Computed values

We ran r2SCAN on π-gadolinium orthoborate (#15) (remark: the magnetic order is undecided) and found that its maximum on-site magnetic moment is 6.87 Bohr magnetons, its magnetisation μ$_{0M}$ is 0.00 T and its energy of the lowest non-ferromagnetic order relative to the ferromagnetic state is -2 meV per magnetic atom. In the lab, GdBO3 (C2/c) shows a saturation moment per atom of 1.32 μB (powder, 2 K, magnetisation saturated in 9 T). When Al5 C1 N4 (#160) is calculated with r2SCAN (remark: the magnetic order is undecided), the maximum on-site magnetic moment is 0.26 Bohr magnetons, the magnetisation μ$_{0M}$ is 0.04 T, the spin polarization ratio at the Fermi energy (absolute value) is 2 % and the energy of the lowest non-ferromagnetic order relative to the ferromagnetic state is 0.0 meV per magnetic atom. When tetragonal rutile vanadium(IV) oxide is calculated with SCAN, the maximum on-site magnetic moment is 0.78 Bohr magnetons, the magnetisation μ$_{0M}$ is 0.00 T and the energy of the lowest non-ferromagnetic order relative to the ferromagnetic state is -3 meV per magnetic atom. We ran r2SCAN on Ac4 C1 I1 Ir1 Se1 (#12) (remark: the magnetic order is undecided) and found that its maximum on-site magnetic moment is 0.14 Bohr magnetons, its magnetisation μ$_{0M}$ is 0.01 T, its spin polarization ratio at the Fermi energy (absolute value) is 17 % and its energy of the lowest non-ferromagnetic order relative to the ferromagnetic state is 0.0 meV per magnetic atom. When Ni5 O6 (#12) is calculated with r²SCAN+U, the maximum on-site magnetic moment is 1.66 Bohr magnetons, the magnetisation μ$_{0M}$ is 0.44 T and the spin polarization ratio at the Fermi energy (absolute value) is 100 %. We ran r²SCAN+U on Be1 Fe1 O4 Si1 (#146) and found that its maximum on-site magnetic moment is 3.36 Bohr magnetons, its magnetisation μ$_{0M}$ is 0.00 T and its energy of the lowest non-ferromagnetic order relative to the ferromagnetic state is -2 meV per magnetic atom. We ran r2SCAN on tolbachite (cupric chloride) and found that its maximum on-site magnetic moment is 0.57 Bohr magnetons, its magnetisation μ$_{0M}$ is 0.00 T and its energy of the lowest non-ferromagnetic order relative to the ferromagnetic state is -11 meV per magnetic atom. Experimentally, it has an ordered moment of 0.5 μB (monoclinic layered, for Cu, 2 K, neutron powder diffraction). We ran r2SCAN on gadolinium digermanate (Gd$_2$Ge$_2$O$_7$) (#1) (remark: the magnetic order is undecided) and found that its maximum on-site magnetic moment is 6.88 Bohr magnetons, its magnetisation μ$_{0M}$ is 0.00 T and its energy of the lowest non-ferromagnetic order relative to the ferromagnetic state is -1 meV per magnetic atom.